{"formula": "Pd8In3Sn", "sg": "P-6m2", "case": "at a pressure of 4 GPa", "xc": "GGA-PBE", "average volume per atom [Å3/atom]": 17}
{"formula": "Mo2TiNbN4", "sg": "Pmmm", "xc": "MACE-MPA-0 (machine-learned potential)", "average volume per atom [Å3/atom]": 10}
{"formula": "ordered Ga0.5Al0.5As", "sg": "P3m1", "xc": "GGA-PBE", "average volume per atom [Å3/atom]": 24}
{"formula": "ordered InP0.875As0.125", "sg": "R3", "xc": "PET-OMat-S (machine-learned potential)", "average volume per atom [Å3/atom]": 24}
{"formula": "Bi3Sb", "sg": "R3m", "xc": "GGA-PBEsol", "average volume per atom [Å3/atom]": 33}
{"formula": "TaTi4C5", "sg": "I4/mmm", "case": "biaxially strained by -0.8% in the (100) plane", "xc": "GGA-PBE", "average volume per atom [Å3/atom]": 10}
{"formula": "Fe6Co", "sg": "C2/m", "case": "-1% uniaxial strain along [001]", "xc": "MEAM (force field)", "average volume per atom [Å3/atom]": 12}
{"formula": "alpha-quartz silica", "case": "biaxially strained by -1% in the (0001) plane", "experimental value": "unstrained SiO2 (P3221): volume = 12.56 Å³/atom (298 K, diffraction)", "xc": "non-SCC DFTB (tight binding)", "average volume per atom [Å3/atom]": 12}
{"formula": "YPd3N2I2", "sg": "Cc", "xc": "GGA-PBE", "average volume per atom [Å3/atom]": 23}
{"formula": "Cu2PBr", "sg": "R3m", "xc": "GGA-PBEsol", "average volume per atom [Å3/atom]": 19}
{"formula": "ordered AlP0.75As0.25", "sg": "Amm2", "case": "uniaxial strain ∥ [010]: +1.2%", "xc": "PET-OMAD-S+D3(BJ) (machine-learned potential)", "average volume per atom [Å3/atom]": 21}
{"formula": "ordered Hf0.25Ti0.75Si", "sg": "Pmmm", "xc": "GGA-PBE", "average volume per atom [Å3/atom]": 15}
{"formula": "scandium tantalate", "sg": "P21", "case": "uniaxial strain ∥ [100]: +0.5%", "xc": "GGA-PBE", "average volume per atom [Å3/atom]": 11}
{"formula": "CdCrB3O7", "sg": "Cmme", "xc": "PBE+U", "average volume per atom [Å3/atom]": 9}
{"formula": "CsCl-type MgLa", "experimental value": "volume = 31.17 Å³/atom (diffraction)", "xc": "GGA-PBEsol", "average volume per atom [Å3/atom]": 30}
{"formula": "LiHfZr2", "sg": "Pmm2", "case": "at a pressure of 6 GPa", "xc": "GGA-PBEsol", "average volume per atom [Å3/atom]": 19}
{"formula": "HfTi8", "sg": "Amm2", "case": "biaxially strained by -1% in the (001) plane", "xc": "PET-MAD-S 1.6 (machine-learned potential)", "average volume per atom [Å3/atom]": 17}
{"formula": "ordered CoGe0.5Si0.5", "sg": "P4/mmm", "case": "at a pressure of 8 GPa", "xc": "GGA-PBE", "average volume per atom [Å3/atom]": 11}
{"formula": "rock-salt LaN", "sg": "Fm-3m", "experimental value": "volume = 18.30 Å³/atom (diffraction)", "xc": "GGA-PBEsol", "average volume per atom [Å3/atom]": 18}
{"formula": "Ge2SiC", "sg": "P3m1", "case": "biaxially strained by +3% in the (0001) plane", "xc": "PET-MAD-S 1.6 (machine-learned potential)", "average volume per atom [Å3/atom]": 17}
{"formula": "K5CuSb2", "sg": "R-3m", "case": "biaxially strained by -2.4% in the (0001) plane", "xc": "PET-OMat-S (machine-learned potential)", "average volume per atom [Å3/atom]": 35}
{"formula": "ordered Si0.5Ge0.5", "sg": "P63/mmc", "xc": "GFN1-xTB (tight binding)", "average volume per atom [Å3/atom]": 19}
{"formula": "Hf2Ni3Si4", "sg": "Cmce", "case": "biaxially strained by +1% in the (001) plane", "xc": "PET-MAD-S 1.6 (machine-learned potential)", "average volume per atom [Å3/atom]": 13}
{"formula": "Zn3InGaO6", "sg": "R3m", "xc": "GGA-PBEsol", "average volume per atom [Å3/atom]": 12}
{"formula": "PbTi2HfS6", "sg": "P4/mmm", "xc": "SevenNet-0 (machine-learned potential)", "remark": "doubtful: it relaxed to a cell whose proportions differ from the given one's by over 8%", "average volume per atom [Å3/atom]": 20}
{"formula": "SnMgGe2N4", "sg": "Cm", "case": "biaxially strained by -2.4% in the (001) plane", "xc": "PET-MAD-S 1.6+D3(BJ) (machine-learned potential)", "average volume per atom [Å3/atom]": 13}
{"formula": "W2MoTaSe8", "sg": "P3m1", "case": "at a pressure of 4 GPa", "xc": "GFN1-xTB (tight binding)", "average volume per atom [Å3/atom]": 18}
{"formula": "Sm2Fe5Co12C", "sg": "C2/m", "xc": "GGA-PBE", "average volume per atom [Å3/atom]": 13}
{"formula": "CuZn3Sn2", "sg": "Pmm2", "case": "biaxially strained by +0.5% in the (100) plane", "xc": "DFT-LDA", "average volume per atom [Å3/atom]": 18}
{"formula": "Zn2SSe", "sg": "Cm", "xc": "Stillinger-Weber (force field)", "average volume per atom [Å3/atom]": 21}
{"formula": "ordered Hg0.25Zn0.75S", "sg": "Pm", "case": "at a pressure of 6 GPa", "xc": "PBE+D3", "average volume per atom [Å3/atom]": 20}
{"formula": "Sn2Si2CGe3", "sg": "R3m", "case": "at 2 GPa", "xc": "r²SCAN", "average volume per atom [Å3/atom]": 21}